DFT results

According to LAK, SiC (Cm) (remark: doubtful: it includes the strain energy of another functional's geometry) has a formation energy from the elements of 0.69 eV atom⁻¹. In experiments on SiC (phase not stated), the formation enthalpy is -65.3 kJ/mol (298 K, marked uncertain).
At the GW (G₀W₀@PBE) level, RuAs2 (ruthenium diarsenide) (Pnnm, No. 58) (constrained to the FeAs2 lattice) shows a calculated band gap Eg of 0.83 eV. In experiments on unstrained RuAs2 (Pnnm), the optical gap is 0.8 eV (powder, 295 K, approximate, diffuse reflectance).
At the SCAN level, KGaOSe (Pmm2) shows an average DOS within approximately ±0.2 eV of the Fermi level of 0.159 states/eV per atom and a mean magnitude of the group velocity on the Fermi surface of 3.890 10⁵ m/s.
According to r2SCAN+rVV10, trigonal tellurium (P3_221, No. 154) (biaxially strained by -2.25% in the (0001) plane) has a wavenumber of the lowest-lying optical phonon at the Brillouin zone centre (negative if imaginary) of 86.15 cm-1.
According to DFT-PBE, HfTaMoC3 (C2/c, No. 15) (+2% uniaxial deformation along [010], cell otherwise fixed) has a calculated band gap Eg of 0.00 eV.
According to DFT-PBEsol, MgZn5O6 (P3m1, No. 156) (biaxially strained by -1% in the (0001) plane) (remark: doubtful: the differences between the cells may be largely numerical noise or rounding) has a harmonic mean of the directional hole effective masses of 0.582 m₀.
According to DFT-PBE, zinc-blende InSb (F-43m) has an atomic volume of 36.5 Å³/atom. In experiments on it, the volume is 33.85 Å³/atom (diffraction).
According to MACE-MPA-0 (machine-learned potential), ZrTa2N3 (I4/mmm, No. 139) has a formation energy from the elements of -1.22 eV atom⁻¹.
According to SCAN, wurtzite CdTe (P63mc) has a calculated band gap Eg of 0.99 eV. Experimentally, CdTe (P63mc) has a band gap of 1.47 eV (film, UV-Vis absorption).
According to PBE+D3, gamma-trisilicon tetranitride (Fd-3m, No. 227) has a calculated band gap Eg of 3.29 eV. When Si3N4 (Fd-3m) is measured, the band gap is 4.8 eV (cubic spinel, powder, soft X-ray absorption and emission spectroscopy).
According to DFT-PBE, Sc2AlInN4 (Pmm2, No. 25) (remark: doubtful) has a harmonic mean of the directional hole effective masses of 0.603 m₀.
According to HSE03, Ba2ZrTiO6 (P4/mmm, No. 123) has a calculated direct band gap of 3.474 eV.
At the PET-OMat-S (machine-learned potential) level, Al3InN4 (P63mc) (+3% biaxial strain in the (0001) plane, other dimensions held) shows an energy difference ΔE with respect to the unstrained lattice of 25.96 meV atom⁻¹ and an average in-plane normal stress (+ tensile, − compressive) of 10.95 GPa.
According to DFT-PBE, Cd2AsCl (P3m1, No. 156) (biaxially strained by +2.4% in the (0001) plane) has an atomic volume of 31.5 Å³/atom.
According to DFT-PBEsol, Cu (I4/mmm) has an atomic volume of 11.5 Å³/atom. As measured, Cu (Fm-3m) has a volume of 11.49 Å³/atom (180 K, diffraction).
At the GFN1-xTB (tight binding) level, hexagonal boron nitride (-4.5% (0001) biaxial strain, out-of-plane dimension fixed) shows a conduction-band effective mass of 0.67 m₀.
According to PET-MAD-S 1.6 (machine-learned potential), ordered Hf0.25Ti0.75Si2 (C222, No. 21) has a wavenumber of the lowest-lying optical phonon at the Brillouin zone centre (negative if imaginary) of 146.6 cm-1.
According to rev-vdW-DF2, W2O3S3 (Cmm2, No. 35) has an atomic volume of 23.3 Å³/atom.
According to DFT-PBEsol, Cd3SeTe2 (I-4m2) has a formation energy from the elements of -0.43 eV atom⁻¹.
According to DFT-PBEsol, La2PbHfO6 (R-3) (+3% biaxial strain in the (0001) plane, other dimensions held) has a calculated band gap Eg of 2.46 eV.
At the PET-MAD-S 1.6 (machine-learned potential) level, PtGe (platinum monogermanide) (R-3m, No. 166) (remark: doubtful: it relaxed to a cell whose proportions differ from the given one's by over 8%) shows an atomic volume of 22.8 Å³/atom. Experiment gives PtGe (Pnma) a volume of 16.08 Å³/atom (diffraction).
According to optB88-vdW, Pt6TiSi2 (P-62m) (remark: doubtful: it includes the strain energy of another functional's geometry) has a formation energy from the elements of -0.54 eV atom⁻¹.
At the MACE-MPA-0 (machine-learned potential) level, HfZr2Si3C6 (P31m, No. 157) shows a B0 of 162 GPa.
According to DFT-PBE, ordered Sn0.2Si0.8 (R-3m, No. 166) (biaxially strained by +1.2% in the (10-10) plane) has a c of 50.18 Å, a density of 3.246 g/cc, a mean NN distance of 2.424 Å, a shortest Sn–neighbor distance in the first coordination shell of 2.543 Å, a first-shell Sn bond distance (max.) of 2.649 Å and an out-of-plane strain ε⊥ for the (10-10) orientation of -0.654 %.
According to PW91, rhombohedral perovskite BiAlO3 (-1.2% uniaxial deformation along [0001]) has a harmonic mean of the directional hole effective masses of 1.393 m₀.
According to DFT-PBEsol, TiTaMo2 (Imm2, No. 44) has a formation energy from the elements of -0.16 eV atom⁻¹.
At the DFT-PBE level, TiW (Pm-3m, No. 221) shows a density of 11.99 g/cc, a mean NN distance of 2.752 Å, a lattice constant a of 3.178 Å and a minimum distance from W to any other atom of 2.752 Å.
According to MACE-MPA-0 (machine-learned potential), CsGaRe2O6 (P4/mmm, No. 123) has a formation energy from the elements of -1.41 eV atom⁻¹.
At the DFT-PBEsol level, B2 PtMn (Pm-3m, No. 221) (under an applied pressure of 10 GPa) shows an average DOS within approximately ±0.2 eV of the Fermi level of 0.659 states/eV per atom, a mean magnitude of the group velocity on the Fermi surface of 5.339 10⁵ m/s, a spin polarisation of the electronic states near the Fermi level of -38.81 % and a largest local spin magnetic moment μ_spin of 3.726 Bohr magnetons. As measured, PtMn (P4/mmm) at ambient pressure has an ordered moment of 4.3 μB (powder, for Mn, 295 K, neutron diffraction).
According to PET-OMat-S (machine-learned potential), GaAlPSb (R3m, No. 160) has a formation energy from the elements of -0.28 eV atom⁻¹.
At the MACE-MPA-0 (machine-learned potential) level, SnGe2O6 (C2, No. 5) (biaxially strained by -2% in the (010) plane) shows an atomic volume of 15.2 Å³/atom.
According to DFT-PBEsol, L10 NiZn (P4/mmm, No. 123) (+3% (001) biaxial strain, out-of-plane dimension fixed) has an average DOS within approximately ±0.2 eV of the Fermi level of 0.393 states/eV per atom, a mean magnitude of the group velocity on the Fermi surface of 5.951 10⁵ m/s, an energy difference ΔE with respect to the unstrained lattice of 21.60 meV atom⁻¹ and an average in-plane normal stress (+ tensile, − compressive) of 9.875 GPa.